First-principles data

At the PET-MAD-S 1.6 (machine-learned potential) level, tetragonal KRb3Ag4Se4 (I4mm, tetragonal) shows a Hill shear modulus of 13.13 GPa, a VRH-averaged elastic modulus E of 33.99 GPa, a Γ-point frequency of the computational cell's topmost phonon branch of 138.9 1/cm, an energy of mixing ΔE_mix (reference states: KAgSe and RbAgSe, both in space group P4/nmm) of 2.325 meV per atom, a Poisson's ratio from the Hill-averaged bulk and shear moduli of 0.294 and a polycrystalline longitudinal sound velocity of 2.947 km/s.

According to LDA (VWN), hexagonal InFeO3 (at 3 GPa) (remark: not the ground state) has a density of states N(E) averaged over approximately E_F ± 0.2 eV of 0.778 states/eV per atom, a spin polarisation in the vicinity of the Fermi level of -59.38 % and a largest local spin magnetic moment μ_spin of 2.395 μB.

According to DFT-PBEsol, cubic In3BN4 (P-43m, cubic) (at 6 GPa) has a density of states N(E) averaged over approximately E_F ± 0.2 eV of 0.039 states/eV per atom.

According to PET-OMAD-S (machine-learned potential), tetragonal KLiHgSe2 (I-4m2, tetragonal) has a B_0 of 24 GPa.

At the DFT-HSE06 level, orthorhombic GeSi7 (Pmm2, orthorhombic) (+3% uniaxial strain along [001], other dimensions held) shows a theoretical band gap E_g of 1.03 eV.

According to optB88-vdW, AlSb (F-43m) (+2.25% shear strain between [110] and [001]) (remark: without LO-TO splitting) has a highest optical phonon frequency at Γ of 310 1/cm. Experiment gives unstrained AlSb (F-43m) a highest zone-centre phonon of 319 cm⁻¹ (infrared reststrahlen reflectivity).

According to DFT-r2SCAN, orthorhombic K5RbAu4BrCl (Imm2, orthorhombic) (remark: doubtful) has an ε_∞ (isotropic average) of 4.689 and a zero-frequency electronic refractive index (directional average) of 2.166.

At the r²SCAN+SOC level, tetragonal TaZnGe2 (P4/nmm, tetragonal) shows an average volume per atom of 16.1 Å³/atom.

According to MS-PBEl, Ag4SnSb (P4/mmm) has a theoretical band gap E_g of 0.00 eV.

According to SG4, cubic LiCuSe (F-43m, cubic) has a CBM effective mass of 0.08 m0.

According to DFT-r2SCAN, orthorhombic Zr4N3 (Cmmm, orthorhombic) has a formation energy of -1.71 eV atom⁻¹.

According to TPSS, tetragonal Zr2Zn (I4/mmm, tetragonal) has an average volume per atom of 20.1 Å³/atom.

According to N12, orthorhombic CuSbTe (Pmn2_1, orthorhombic) (on the lattice of NiSbTe) has a theoretical band gap E_g of 0.00 eV.

At the DFT-HSE06 level, orthorhombic CaPd2As3P (Imm2, orthorhombic) shows an average volume per atom of 21.6 Å³/atom.

At the DFT-PBEsol level, tetragonal SrNiZnAl2 (I4mm, tetragonal) shows a B_0 of 70 GPa.

At the rVV10 level, rhombohedral Ti3Te4 (R-3m, rhombohedral) shows an average volume per atom of 26.4 Å³/atom.